Computed values

HSE06 run on Fe2B2O5 (P-1) finished: calculated band-gap energy = 3.50 eV [expt.: band gap 3.6 eV (absorption edge from diffuse reflectance)]